tetragonal BaY2Te4 (I-42d) by r2SCAN+rVV10 => volume 35.6 Å³ per atom [expt.: BaY2Te4 (Pnma): volume = 34.95 Å³/atom (diffraction)]
trigonal V10Cd3C5 (P-3m1) by r2SCAN meta-GGA => density 6.76 g/cm³, cohesive energy 5.32 eV/atom, states at Fermi level 0.487 per eV per atom
monoclinic K2ZnZrSe3S (Pm) by r2SCAN+rVV10, harmonic => lowest optical phonon at Γ (negative if imaginary) by r2SCAN 45 cm⁻¹, highest phonon at Γ without the LO shift by r2SCAN 297 cm⁻¹, lowest phonon among the waves that double the cell (negative if imaginary) by r2SCAN 26 cm⁻¹, most imaginary phonon (negative, or 0 if there is none) by r2SCAN 0 cm⁻¹, top of the phonon spectrum by r2SCAN 309 cm⁻¹, mean phonon frequency by r2SCAN 145 cm⁻¹
orthorhombic HfMo2N4 (Pnnm), (110) facet by r2SCAN meta-GGA => work function 4.53 eV